DFT results

- C15 HfZn2 [Fd-3m]: r²SCAN heat of formation -0.29 eV per atom
- La2ThBe3Si3 [P6_3/mcm]: r²SCAN heat of formation -0.63 eV per atom
- AuCd [P-6m2]: r²SCAN heat of formation -0.14 eV per atom; vs experiment: AuCd (Pm-3m): formation enthalpy = -37.8 kJ/mol
- YHS [P-6m2]: r²SCAN+D4 heat of formation -1.82 eV per atom
- LaAsS [P2_1/m]: r²SCAN+D4 heat of formation -1.93 eV per atom
- orthorhombic SrCuO2: GGA-PBE heat of formation -1.72 eV per atom
- LiRh2Si2 [I4/mmm]: r²SCAN heat of formation -0.75 eV per atom
- Cu5Zn2Ga [I4/mmm]: r²SCAN heat of formation -0.09 eV per atom
- Ba2OBr2 [P-3m1]: optB86b-vdW heat of formation -2.27 eV per atom
- Li8N2Te [I41md]: HSE heat of formation -0.62 eV per atom
- TaIrGe [Pnma]: r²SCAN heat of formation -0.49 eV per atom
- Ac3InO6 [R-3]: r²SCAN heat of formation -3.13 eV per atom
- Tl2PbSb [P4/nmm]: r²SCAN heat of formation 0.01 eV per atom
- GeIBr [F-43m]: r²SCAN+rVV10 heat of formation -0.42 eV per atom
- CaH2 [Fm-3m]: r²SCAN heat of formation -0.65 eV per atom; vs experiment: CaH2 (orthorhombic, C29 type, Pnma): formation enthalpy = -45.1 kcal/mol
- Sb(NH2)S [Immm]: HSE06+D3 heat of formation -0.16 eV per atom
- LiYRhSb [F-43m]: r²SCAN heat of formation -0.92 eV per atom
- Ba2ZrSi2O8 [P4bm]: r²SCAN heat of formation -3.33 eV per atom
- ordered Na0.5Li0.5HgSb [P-4m2]: r²SCAN heat of formation -0.30 eV per atom
- Nd2Ti4O11 [C2/c]: r²SCAN heat of formation -3.51 eV per atom
- IrP (iridium monophosphide) [P2_1/c], spin polarization neglected: r²SCAN heat of formation -0.47 eV per atom
- KScS2 [R-3m]: r²SCAN+rVV10 heat of formation -2.06 eV per atom
- ordered Ba0.25Ca0.75ZrO3 [Im-3]: r²SCAN heat of formation -3.57 eV per atom
- Cs2NaVCl6 [Fm-3m]: r²SCAN+rVV10 heat of formation -2.13 eV per atom